First-principles data

Q: What does PET-OMat-S (machine-learned potential) give for Ni7Al2Ge2 (P-6m2)?
A: The volume per atom is 12.3 Å3/atom.

Task: estimate the DFT-PBE result for Ca3Fe2AlSi3 (P63/mmc).
Answer: net magnetic moment μ 0.00 μ_B/atom

Task: estimate the LAK result for tetragonal Ba2ZrSnO6 (P4/mmm, tetragonal) (remark: doubtful).
Answer: hole effective mass (harmonic mean over directions) 1.273 mₑ

Q: What does PBE+D3 give for trigonal PbSn5C6 (P3m1, trigonal) (remark: doubtful: it includes the strain energy of another functional's geometry)?
A: The E_f is 0.83 eV atom⁻¹.

Task: estimate the DFT-PBE result for rhombohedral Zn2SnGeO6 (R3, rhombohedral) (biaxially strained by +0.75% in the (0001) plane).
Answer: hole effective mass (harmonic mean over directions) 2.818 mₑ, elastic strain energy 1.255 meV/atom and mean in-plane stress σ_∥ (positive = tensile) 2.657 GPa

Q: What does DFT-PBE give for CoZnO2 (P-4m2)?
A: The largest atomic spin magnetic moment is 2.455 μB.

Q: What does DFT-PBE give for Sn2GeSi (P3m1) (at 1.5 GPa)?
A: The lattice parameter a is 4.283 Å, the unit cell dimension c is 7.052 Å, the volumetric mass density is 5.012 g/cc, the nearest-neighbor distance averaged over all atoms is 2.621 Å, the minimum distance from Ge to its nearest neighbors is 2.638 Å and the longest Ge–neighbour distance in the first coordination sphere is 2.663 Å.

Task: estimate the DFT-r2SCAN result for orthorhombic VTiSi2 (Cmmm, orthorhombic) (+1.5% [001] uniaxial strain).
Answer: lattice parameter a 3.437 Å, b-axis length 4.207 Å, unit cell dimension c 7.544 Å, volumetric mass density 4.718 g/cc, nearest-neighbor distance averaged over all atoms 2.524 Å and minimum distance from Si to its nearest neighbors 2.496 Å

Q: What does DFT-PBE give for orthorhombic SnGe2C3 (Imm2, orthorhombic)?
A: The hole effective mass (harmonic mean over directions) is 0.324 mₑ.

Q: What does rVV10 give for W3MoSe4Te4 (Pm)?
A: The theoretical bandgap is 0.00 eV.

Q: What does PBE+D3(BJ) give for a sheet of Cd2PI (on the lattice of Cd2AsI)?
A: The ionization potential is 4.51 eV.

Task: estimate the SevenNet-l3i5 (machine-learned potential) result for trigonal Mg3CdZn2O6 (P3m1, trigonal).
Answer: Voigt–Reuss–Hill shear modulus 35.69 GPa, modulus of elasticity (Hill average) 96.94 GPa, elastic tensor component C11 166.1 GPa, elastic tensor component C12 91.44 GPa, elastic tensor component C13 86.37 GPa and elastic tensor component C33 163.5 GPa

Q: What does DFT-r2SCAN give for hexagonal KScSiO4 (P63, hexagonal) (keeping the KAlSiO4 lattice)?
A: The nearest-neighbor distance averaged over all atoms is 1.818 Å and the mean distance d_avg of the 4 nearest atoms from the Sc site is 1.944 Å.

Task: estimate the MACE-MPA-0 (machine-learned potential) result for Hf4ZrC2N3 (Imm2) (-1% biaxial strain in the (001) plane).
Answer: volume per atom 11.9 Å3/atom

Task: estimate the EAM (force field) result for monoclinic CuAl3 (C2/m, monoclinic) (remark: without LO-TO splitting).
Answer: highest optical phonon frequency at Γ 435 cm⁻¹

Q: What does AM05 give for ilmenite LiNbO3 (under 4 GPa pressure)?
A: The volume per atom is 10.9 Å3/atom.
As measured, LiNbO3 (R-3) at ambient pressure has a volume of 11.26 Å³/atom (diffraction).